tetragonal CoGeIrTi (space group No. 119), +2% uniaxial strain along [001], other dimensions held; r2SCAN+rVV10; E_strain: 5.923 meV per atom; σ (uniaxial, tension positive): 7.084 GPa
orthorhombic AlNbO4 (space group No. 30), +2.4% uniaxial strain along [100]; SevenNet-0 (machine-learned potential) (remark: without LO-TO splitting); highest-frequency Γ mode without LO–TO splitting: 821 cm-1
beta-Al2O5Ti (space group No. 63), +1.5% biaxial strain in the (100) plane; r²SCAN; atomic volume: 10.3 Å³/atom
trigonal CaO6PbS (space group No. 149); DFT-LDA; atomic volume: 11.9 Å³/atom
orthorhombic Ag2Y3 (space group No. 65); r²SCAN; near-Fermi-level density of states (DOS, window half-width ≈ 0.2 eV): 0.859 states/eV per atom; Drude ħω_p (rms average over x, y and z): 2.636 eV; ⟨ρλ⟩ (orientational average): 22.54 10⁻¹⁶ Ω m²
cubic AlIrNbTi (space group No. 216), on the lattice of NbIrCuAl; MN15-L; net magnetic moment μ: 0.75 μB/atom
tetragonal CdPb4Se4Te (space group No. 87); r²SCAN (remark: without LO-TO splitting); highest-frequency Γ mode without LO–TO splitting: 134 cm-1
Li2GaAlO4 (space group I-4); HSE; atomic volume: 10.4 Å³/atom
orthorhombic BiIn2S6Sb (space group No. 31), -0.75% biaxial strain in the (100) plane; HSE; min. optical phonon freq. at Γ (imag. as negative): 20.53 cm-1
Ga2AlN3 (space group P3m1), -1.5% uniaxial strain along [0001]; rVV10; E_strain: 2.989 meV per atom; σ (uniaxial, tension positive): -5.390 GPa
tetragonal BLiSe2 (space group No. 122), at 1.5 GPa; r2SCAN+D3(BJ); min. optical phonon freq. at Γ (imag. as negative): 95.16 cm-1; average high-frequency dielectric constant: 5.856; orientationally averaged refractive index in the long-wavelength limit: 2.420; birefringence Δn (ne − no): 0.006
tetragonal CaCoSn (space group No. 129); v2-sregTM; net magnetic moment μ: 0.33 μB/atom
trigonal Al3NP2 (space group No. 156), at 20 GPa; r²SCAN (remark: without LO-TO splitting); highest-frequency Γ mode without LO–TO splitting: 784 cm-1
In3Al3NP5 (space group P3m1), +0.5% uniaxial strain along [1-100]; GGA-PBEsol (remark: without LO-TO splitting); highest-frequency Γ mode without LO–TO splitting: 511 cm-1
monoclinic S2Ta (space group No. 8); HSE06+D3(BJ); atomic volume: 18.2 Å³/atom [observed: S2Ta (Fmm2): volume 35.06 Å³/atom (diffraction)]
cubic NNd3Pb (space group No. 221); MACE-MPA-0 (machine-learned potential); formation enthalpy: -0.91 eV per atom
trigonal BrClH2O2Sr2 (space group No. 156); SevenNet-0 (machine-learned potential); B0: 32 GPa
AlBNAs (space group Amm2); AK13; electron effective mass m*: 0.68 m_0
tetragonal BiLaO2Te (space group No. 107); LDA (VWN); direction-averaged hole mass mh (harmonic mean): 0.547 m_0
tetragonal Ni2Si2Zr (space group No. 139), at 7.5 GPa; GGA-PBEsol; atomic volume: 12.9 Å³/atom [observed: Ni2Si2Zr (I4/mmm) at ambient pressure: volume 13.61 Å³/atom (diffraction)]
trigonal HfS8Ti2Zr (space group No. 156), -2% uniaxial strain along [11-20]; r2SCAN+D3(BJ); min. optical phonon freq. at Γ (imag. as negative): 20.80 cm-1
tetragonal N2SnSr (space group No. 122); GGA-PBEsol; atomic volume: 16.7 Å³/atom
cubic HfLiPtTl (space group No. 216); PBEsol on HSE06 bands + SOC; μn (directional avg., T = 300 K): 35.19 cm²/(V s); orientation-averaged mobility of holes at 300 K: 79.00 cm²/(V s)
tetragonal O6ScTaZr (space group No. 102), +2.4% biaxial strain in the (001) plane, other dimensions held; B1WC; calculated Eg: 4.60 eV
tetragonal AgAl4Cu (space group No. 123); HSE; near-Fermi-level density of states (DOS, window half-width ≈ 0.4 eV): 0.228 states/eV per atom
pyrite-type O2Zn; GGA-PBEsol; min. optical phonon freq. at Γ (imag. as negative): 125.7 cm-1; orientation-averaged phonon thermal conductivity at 300 K: 11.94 W m-1 K-1; average lattice thermal conductivity of the isotopically pure crystal at 300 K: 12.20 W m-1 K-1
tetragonal Cu2NaPSe4 (space group No. 121); r2SCANh; atomic volume: 22.3 Å³/atom
AlFBrI (space group R3m), on the lattice of ScFBrI; r2SCAN+rVV10; calculated Eg: 1.71 eV
hexagonal BCa3O3P (space group No. 194); MACE-MPA-0+D3(BJ) (machine-learned potential); C44: 29.33 GPa; Poisson's ratio νH in the Hill approximation: 0.226; isotropic aggregate VP: 6.646 km/s; aggregate shear-wave velocity VS: 3.953 km/s; Debye temperature from elastic constants: 519.5 K
trigonal K4O6SSe (space group No. 156); r2SCAN+D3(BJ); static εr: 7.5
hexagonal close-packed Ti, +2% uniaxial strain along [0001]; r²SCAN; product of resistivity and electron mean free path in the ab plane: 13.79 10⁻¹⁶ Ω m²; ρ × λ parallel to the c axis: 10.45 10⁻¹⁶ Ω m²; E_strain: 3.559 meV per atom; σ (uniaxial, tension positive): 3.143 GPa
Mg4Sb2O (space group I4/mmm); GGA-PBEsol; atomic volume: 19.1 Å³/atom